First-principles data

orthorhombic ordered Si₀.₅Sn₀.₅ (space group No. 51), biaxially strained by -1.5% in the (001) plane by GFN1-xTB (tight binding) (remark: without LO-TO splitting) => highest zone-center phonon frequency 472 cm-1
monoclinic ordered Si₀.₅Ge₀.₅O₂ (space group No. 4) by HSE06@PBE => calculated band gap 6.38 eV
rhombohedral AuGaSSe (space group No. 160) by PBE+D3(BJ) (remark: doubtful) => volume 23.6 Å³/atom
rhombohedral AuCu₆ (space group No. 166), -1.5% uniaxial deformation along [0001] by DFT (PBEsol) => density of states within about 0.2 eV of the Fermi level 0.303 states/eV per atom, energy relative to the unstrained cell 1.621 meV/atom
TiVSi4 (space group Amm2) by DFT-LDA => volume 13.1 Å³/atom
cubic NiSiC (space group No. 216) by DFT (PBE) => volume 10.8 Å³/atom
zincblende GaN, biaxially strained by +2.4% in the (001) plane by DFT (PBEsol) => lowest optical phonon at the zone centre (negative if imaginary) 507.6 cm⁻¹, mean electronic relative permittivity 6.114; vs expt.: unstrained GaN (zinc blende, F-43m): electronic permittivity 5.35 (single crystal, 300 K)
tetragonal Pt₂CuAl (space group No. 119) by DFT (PBEsol) (remark: without LO-TO splitting) => highest zone-center phonon frequency 240 cm-1
rocksalt SrSe (space group No. 225) by PET-OMat-S (machine-learned potential) => volume 31.3 Å³/atom; vs expt.: volume 30.23 Å³/atom (diffraction)
8H-ZnS (space group No. 186), P = 2 GPa by DFT (PBEsol) => change in volume -2.362 %
rhombohedral NaCu₃O₂ (space group No. 166) by SevenNet-l3i5 (machine-learned potential) => elastic constant C11 56.57 GPa, elastic constant C12 60.51 GPa, elastic constant C13 45.59 GPa, elastic constant C33 67.40 GPa, elastic constant C44 4.78 GPa
trigonal ordered In₀.₅Al₀.₅N (space group No. 156), biaxially strained by +1% in the (0001) plane by DFT-LDA => energy relative to the unstrained cell 2.563 meV/atom, mean in-plane stress, positive in tension 3.170 GPa
CaCuF3 (space group P2/m) by HSE06+D3(BJ) => calculated band gap 3.88 eV
tetragonal HfZrGe₂O₈ (space group No. 82), -4.5% biaxial strain in (001), no Poisson relaxation by HSE06@PBE => calculated band gap 6.52 eV
monoclinic TiMo₃S₄Se₄ (space group No. 6) by PBE+D3(BJ) => formation energy -0.89 eV/atom
cubic ordered Zn₀.₂₅Cd₀.₇₅Te (space group No. 215), -2.4% uniaxial deformation along [110] by MACE-MPA-0 (machine-learned potential) => energy relative to the unstrained cell 2.430 meV/atom, uniaxial stress, positive in tension -0.935 GPa